Calculated properties

At the DFT (r2SCAN) level, CrNiRh (P21/m) shows a V/N of 12.7 Å³/atom. At the DFT (r2SCAN) level, lithium zinc silicate (#111) shows a ρ$_{calc}$ of 3.54 g/cm3 and a crystal binding energy relative to isolated atoms of 5.04 eV/atom. At the r²SCAN+rVV10 level, Rb$_{4}$Cu$_{4}$Br$_{11}$ (rubidium copper bromide) (#123) shows a formation energy of -1.09 eV/atom. In experiments on Li4PbO4 (Cmcm), the density is 4.98 g/cm³ (orthorhombic). At the DFT (r2SCAN) level, lithium orthoplumbate (#63) shows a ρ$_{calc}$ of 5.05 g/cm3, an energy relative to competing phases of -13 meV/atom and a crystal binding energy relative to isolated atoms of 4.00 eV/atom. According to DFT (r2SCAN), Eu$_{3}$CuBe$_{2}$Ge$_{3}$ (europium copper beryllium germanide) (#187) has a formation energy of -0.54 eV/atom. At the hybrid DFT (HSE06) level, cubic cesium strontium chloride shows a formation energy of -2.46 eV/atom. According to r²SCAN+rVV10, CsScTiO$_{4}$ (cesium scandium titanium oxide) (#11) has a bulk modulus B$_{0}$ of 72 GPa. At the DFT (r2SCAN) level, SrBiCuS3 (P4/nmm) shows a formation energy of -0.99 eV/atom. At the r²SCAN+rVV10 level, V$_{2}$MoO$_{8}$ (vanadium molybdenum oxide) (#59) shows a ρ$_{calc}$ of 3.81 g/cm3, an energy relative to competing phases of 30 meV/atom and a crystal binding energy relative to isolated atoms of 5.84 eV/atom. At the GW (G0W0 from r²SCAN) level, KY$_{5}$Ag$_{4}$O$_{10}$ (potassium yttrium silver oxide) (#166) shows a computed band-gap energy of 4.50 eV. According to r²SCAN+U, iron(II) chromate (#7) has a net spin moment of 0.00 μB per atom. According to DFT (r2SCAN), ZrRh$_{3}$B (zirconium rhodium boride) (#221) has a ρ$_{calc}$ of 9.81 g/cm3 and a Fermi-level density of states of 0.017 per eV per atom. At the hybrid DFT (HSE06) level, TlAgTe (Pnma) shows a computed smallest direct gap of 1.22 eV. At the DFT (r2SCAN) level, Mn2Co3NiGe2 (I-42d) shows a V/N of 11.8 Å³/atom. According to r²SCAN+rVV10, CuHf2PS6 (R3) has a net spin moment of 0.00 μB per atom. At the r²SCAN+rVV10 level, AsCl$_{2}$Te$_{2}$Y$_{3}$ (#65) shows a ρ$_{calc}$ of 4.69 g/cm3 and a crystal binding energy relative to isolated atoms of 4.98 eV/atom. At the r²SCAN+rVV10 level, Cs2BiAuF6 (Fm-3m) shows a ρ$_{calc}$ of 6.36 g/cm3 and a crystal binding energy relative to isolated atoms of 3.63 eV/atom. Measurements on CsGaSe3 (P21/c) find an optical gap of 2.17 eV (at an unstated temperature, by diffuse reflectance, on a powder). According to r²SCAN+rVV10, CsGaSe3 (P21/c) (no spin) has a computed band-gap energy of 2.06 eV. According to DFT (r2SCAN), Lu$_{3}$Mn$_{2}$CoSi$_{3}$ (lutetium manganese cobalt silicide) (#129) has a V/N of 17.3 Å³/atom. According to r²SCAN+rVV10, BaBe(OH)4 (I41/a) has a ρ$_{calc}$ of 3.67 g/cm3, an energy relative to competing phases of 31 meV/atom and a crystal binding energy relative to isolated atoms of 4.58 eV/atom. According to r²SCAN+rVV10, Sr2BrCl3 (Pn-3m) has a K of 38 GPa, a shear modulus G of 13 GPa and an E of 35 GPa. Experimentally, PON (alloy, I-42d) has a formation enthalpy of -371.7 kJ/mol (298 K, high-temperature solution calorimetry in sodium molybdate melt). At the DFT (r2SCAN) level, PON (R32) shows a formation energy of -1.23 eV/atom. According to r²SCAN+rVV10, K$_{5}$Cu$_{2}$Cl$_{8}$ (potassium copper chloride) (#71) (remark: the magnetic order is undecided) has a largest site-resolved magnetic moment of 0.55 Bohr magnetons, a magnetization of 0.03 T and a magnetic energy difference ΔE = E$_{other}$ − E$_{FM}$ (lowest-energy other order) of 0.0 meV per magnetic atom. At the DFT (r2SCAN) level, hexagonal strontium nickelate shows a formation energy of -1.94 eV/atom.